* W4CoGaS8 [F-43m]: PBEsol+DMFT largest persistent d-electron local moment in the paramagnet 0.591 Bohr magnetons, maximum equal-time d-shell moment 1.385 Bohr magnetons, quasiparticle mass enhancement 1.286
* B8N2AsP3Sb2 [C2]: PBEsol ΔEf -0.1 eV/atom
* CoZn [P4/mmm, No. 123]: optB88-vdW DOS near EF (about ±0.2 eV) 1.575 states/eV per atom, average Fermi velocity 2.295 10⁵ m/s, spin polarisation in the vicinity of the Fermi level -77.53 %, maximum site-projected spin moment 1.078 Bohr magnetons
* Zr2Pd2InP [I-42d, No. 122]: HSE06 computed band gap Eg 0.7 eV
* C3S8 [P-1]: rVV10 V/N 20 Å^3/atom; vs experimental value: volume = 20.98 Å³/atom (diffraction)
* PbSn5Se6 [C2/m, No. 12]: r²SCAN+rVV10 (remark: doubtful: it includes the strain energy of another functional's geometry) ΔEf -0.5 eV/atom
* Se3Te2 [Cc, No. 9]: MGGAC computed band gap Eg 1.4 eV; vs experimental value: Te0.4Se0.6 (alloy, P3121): band gap = 1.25 eV (film, transmittance and reflectance)
* Zr2PtCo [P21/m]: r2SCAN density 10.25 g cm⁻³, avg. NN distance rNN 2.668 Å, a-axis lattice constant 5.374 Å, b 4.141 Å, c 6.730 Å, interaxial angle β in the conventional cell 109.2 degrees
* CuInSn2O6 [R3, No. 146], -1% uniaxial strain along [11-20]: vdW-DF-cx V/N 13 Å^3/atom
* Na2PtS2 [Immm, No. 71], -0.8% uniaxial strain along [010]: PBEsol V/N 20 Å^3/atom
* Ta2Ag3 [I4/mmm], on the lattice of Ta2Cu3: r2SCAN DOS near EF (about ±0.2 eV) 0.624 states/eV per atom
* Na3LuCl6 [R-3, No. 148]: r2SCAN bulk modulus 24 GPa
* alpha-NbO2 [I41/a, No. 88]: AM05 computed minimum vertical band gap 0.433 eV
* YScAl4 [Pmma, No. 51]: r2SCAN ΔEf -0.6 eV/atom
* YSn2 [Cmcm, No. 63]: LAK DOS near EF (about ±0.2 eV) 0.398 states/eV per atom
* V7Mo [I4/mmm, No. 139]: PET-OMat-S (machine-learned potential) V/N 14 Å^3/atom